r²SCAN predicts that a (31-1)-oriented surface of monoclinic Ta2Nb2C3 (C2/m) has a work function φ of 3.71 eV.
r2SCAN+U gives ScV2O6 (P-1) an atomic volume of 11.2 Å3/atom.
r2SCAN+D4 gives monoclinic AcSiSe3 (P21/c) a static εr of 12.5.
r²SCAN gives the (131) surface of CaCu10Zn2 (Fmmm) a surface energy γ of 1.41 J/m^2.
HSE06 predicts that FeNbO4 (C2/m) has a calculated minimum direct energy gap of 3.83 eV. In experiments on FeNbO4 (alloy, Pbcn), the band gap is 2.08 eV (photoelectrochemical spectral response).
HSE06 gives orthorhombic BaZn2O3 (Cmc21) (temperature: 300) a c-axis κl at room temperature obtained by solving the BTE at the HSE06 level of 3.89 W/m·K.
r2SCANh predicts that Ag3Hg2In3Te8 (P-4) has a calculated minimum direct energy gap of 0.73 eV, a theoretical density of 6.34 g cm⁻³ and an energy relative to competing phases of 2 meV per atom.
r²SCAN gives a (111)-oriented surface of orthorhombic YSn2 (Cmcm) a surface energy γ of 0.83 J/m^2.
HSE06 predicts that rhombohedral KGdO2 (R-3m) has a highest Γ-point phonon frequency without LO–TO splitting (HSE06) of 468 cm-1, a Raman scattering efficiency of the strongest peak above 50 cm⁻¹ (HSE06) of 86.1 10⁻⁹ per cm and steradian, a sum of HSE06 scattering efficiencies of all Raman peaks above 50 cm⁻¹ excluding longitudinal optical phonons of 89.7 10⁻⁹ per cm and steradian, a strongest-peak-to-total Raman area ratio A_peak/A_total (HSE06) of 96 % and a position of the strongest Raman peak (HSE06) of 339 cm-1.
HSEsol gives orthorhombic Li2Tl2GeTe4 (Ibam) an atomic volume of 30.4 Å3/atom.
Boltzmann equation in r2SCAN, with O's mass set to 100 gives Hf6ON (R-3) (temperature: 300, mass of: O, mass: 100.0) an average phonon linewidth-to-frequency ratio at room temperature from the r2SCAN Boltzmann transport equation with the mass of one element modified of 0.30 %, an off-diagonal share of the phonon thermal conductivity at room temperature from r2SCAN Boltzmann transport with one atomic species assigned a different mass of 1.00 %, a 4-phonon to total scattering rate ratio τ_4ph⁻¹/τ_tot⁻¹ for heat-carrying modes with one element's mass rescaled (phonon BTE, r2SCAN, 300 K) of 5.0 % and a phonon mean free path at 50% cumulative lattice thermal conductivity at room temperature (BTE, r2SCAN, one element's mass changed) of 33.9 nm.
HSE06 gives ErVO4 (I41/amd) an ion-clamped dielectric constant of 3.78, a lowest optical phonon frequency ω_opt(Γ) of 107 cm-1 and a highest Γ-point phonon frequency including LO–TO splitting of 996 cm-1.
r²SCAN predicts that cubic CdO2 (Pa-3) has a magnetic moment per atom of 0.00 μB per atom.
r2SCAN+rVV10 predicts that rhombohedral CdIn4Sb4Se (R3m) has a formation enthalpy of -0.29 eV/atom.
r2SCAN+rVV10 predicts that tetragonal Ga4GeSb2Te (I-4) (temperature: 300) has a largest principal value of the r2SCAN BTE lattice thermal conductivity tensor at room temperature of 14.07 W/m·K, an isotope-pure κph at room temperature, averaged over directions (BTE, r2SCAN) of 13.67 W/m·K, a τ_4ph⁻¹/τ_tot⁻¹ for heat-carrying modes (r2SCAN-BTE, T = 300 K) of 10.7 %, a Λ50 at room temperature (phonon BTE, r2SCAN) of 127.6 nm, an aa component of the lattice thermal conductivity tensor at room temperature (BTE with r2SCAN force constants) of 14.07 W/m·K and a lattice contribution to the thermal conductivity along b at room temperature (Boltzmann transport, r2SCAN meta-GGA) of 14.07 W/m·K.
r²SCAN gives Ba3Ca2Si2N6 (C2/c) a theoretical density of 4.69 g cm⁻³, an energy relative to competing phases of -35 meV per atom and a cohesion energy of 4.95 eV/atom.
HSE06 gives orthorhombic CaPbTi2O6 (Amm2) a calculated bandgap energy of 3.71 eV.
r2SCAN+U gives triclinic SrCaMn(PO4)2 (P-1) a formation enthalpy of -2.96 eV/atom.
r2SCAN+U, with HSE06's ε∞ gives monoclinic V2O3 a static εr of 14.3.
Ziman's formula (on r2SCAN's electron-phonon coupling, with PBEsol's spin-orbit correction) gives tetragonal YHfPt6 (P4/mmm) a d ln ρe-ph/dT at room temperature (r2SCAN, SOC-corrected where applicable) of 0.348 % per K.
r2SCAN+rVV10 gives triclinic CsSnSe3 (P-1) a modulus of rigidity of 8 GPa and a Young's modulus of 21 GPa.
r²SCAN gives orthorhombic UAl (Cmcm) an atomic volume of 19.3 Å3/atom.
r²SCAN gives a (010)-oriented surface of triclinic Ni7PdSn8 (P-1) (no spin) a surface energy γ of 1.13 J/m^2.
r2SCANh predicts that BaTi2Nb2O6 (P4/mmm) has a magnetic moment per atom of 0.00 μB per atom.
HSE06 predicts that orthorhombic BaYInO4 (Pca21) has a static εr of 17.8.
harmonic phonons in HSE06 (as a correction to r2SCAN's) gives chalcopyrite ZnSiAs2 an average vibrational frequency calculated with the HSE06 hybrid functional of 217 cm-1, a vibrational zero-point energy (ZPE) with the HSE06 hybrid functional of 40.4 meV per atom, a lowest phonon frequency at cell-doubling wavevectors (HSE06, negative if imaginary) of 65 cm-1, a maximum phonon frequency (HSE06) of 426 cm-1 and a per-axis RMS thermal displacement of Zn atoms at 0 K from HSE06 of 0.04698 angstrom.
DD-RSH-CAM with spin-orbit coupling predicts that tetragonal CuGa5Se8 (P-42m) has a calculated minimum direct energy gap less the fundamental gap with the dielectric-dependent range-separated hybrid DD-RSH-CAM of 0.05 eV.
AMSET (on r2SCAN's bands) predicts that monoclinic La2MgSnO6 (P21/c) has a μe in the photodiode of 32.4 cm²/(V s) and a photodiode hole mobility μh of 7.6 cm²/(V s).
anisotropic Eliashberg theory in r2SCAN gives cubic Pd6Cd2H (Fm-3m) an anisotropic Eliashberg Tc with the r2SCAN functional (incl. SOC correction, if any) of 0.0 K.
r²SCAN gives orthorhombic Y2ZrO5 (Cmcm) a magnetic moment per atom of 0.00 μB per atom.
HSE06 gives orthorhombic Pb3O4 (Pbam) a calculated bandgap energy of 2.05 eV. Measurements on Pb3O4 (red lead, P42/mbc) find a band gap of 2.25 eV.
r²SCAN gives orthorhombic Ag2O3 (Fdd2) an aa component of the lattice thermal conductivity tensor at room temperature (BTE with r2SCAN force constants) of 33.54 W/m·K, a lattice contribution to the thermal conductivity along b at room temperature (Boltzmann transport, r2SCAN meta-GGA) of 24.24 W/m·K, a r2SCAN BTE lattice thermal conductivity along c at room temperature of 12.99 W/m·K, a Λ50 at room temperature (phonon BTE, r2SCAN) of 84.4 nm, an isotope-pure κph at room temperature, averaged over directions (BTE, r2SCAN) of 24.00 W/m·K and a τ_4ph⁻¹/τ_tot⁻¹ for heat-carrying modes (r2SCAN-BTE, T = 300 K) of 5.5 %.